DFT results

Pd3NiGe4 in Pm was studied in PET-OMat-S (machine-learned potential), where its lowest optical phonon frequency at Γ (imaginary shown as negative) equals 82.24 cm⁻¹.
Within GFN1-xTB (tight binding), WNbS₄ in #187 ((0001) in-plane biaxial strain of +0.5%) is found to have a D(E) averaged from about 0.2 eV below to about 0.2 eV above E_F of 0.751 states/eV per atom, an elastic strain energy of 0.600 meV/atom and an average of the two in-plane principal stresses (tension taken as positive) of 0.931 GPa.
Al2NP in P3m1 was studied in AM05 (remark: without LO-TO splitting), where its maximum zone-center phonon frequency (no LO-TO splitting) equals 642 cm⁻¹.
Within DFT-r2SCAN, ZrSF₂ in #123 (remark: doubtful) is found to have a V/N of 21.3 A^3/atom.
zinc-blende HgTe (under 2 GPa) was studied in PBE+D3, where its V/N equals 34.1 A^3/atom. In the lab, HgTe (F-43m) at ambient pressure shows a volume of 33.50 Å³/atom (diffraction).
Within DFT-PBE, AlInP₂ in #115 is found to have a calculated band gap of 1.57 eV. In the lab, In0.5Al0.5P (zincblende random alloy, F-43m) shows a smallest direct gap of 2.6 eV (film, low-temperature optical absorption).
Within r2SCAN+rVV10, HfSeS in #164 is found to have an electron effective mass m* of 0.53 m₀.
An isolated sheet of SnP₂S₆ was studied in DFT-HSE06, where its electron affinity χ equals 4.74 eV.
Within DFT-PBEsol, LiPd₄PBi₂ in #123 is found to have a V/N of 23.2 A^3/atom.
Zr₂PbBaO₆ in #25 (-1.6% [001] uniaxial strain) was studied in DFT-PBEsol (remark: doubtful), where its hole effective mass (harmonic mean over directions) equals 1.629 m₀.
Within DFT (LDA), SrSeS in #9 is found to have a calculated lowest direct band-gap energy E_dir of 0.815 eV.
HfSnPb₂O₆ in #160 (-1.5% [112̄0] uniaxial strain) was studied in HSE06@PBE (remark: doubtful: the step to a band edge, which was taken from another method's bands, may not hold here), where its calculated lowest direct band-gap energy E_dir equals 4.501 eV.
Ga8As7P in P3m1 was studied in DFT-PBEsol, where its lowest optical phonon frequency at Γ (imaginary shown as negative) equals 30.33 cm⁻¹.
Within rev-vdW-DF2, MoSSe in #186 ((0001)-plane biaxial strain: +2.4%, cell clamped out of plane) is found to have an elastic strain energy of 16.17 meV/atom and an average of the two in-plane principal stresses (tension taken as positive) of 5.290 GPa.
Within DFT-PBEsol, diamond-structure Si (under 8 GPa) is found to have a V/N of 18.7 A^3/atom. Measurements on Si (Fd-3m) at ambient pressure find a volume of 20.02 Å³/atom (diffraction).
Within SCAN, CuPt-ordered Ga2PAs in R3m is found to have a calculated lowest direct band-gap energy E_dir of 1.271 eV. Experimentally, GaP0.5As0.5 (alloy, F-43m) has a smallest direct gap of 2.04 eV (polycrystal, 1e+17 carriers per cm³, 300 K, electroreflectance).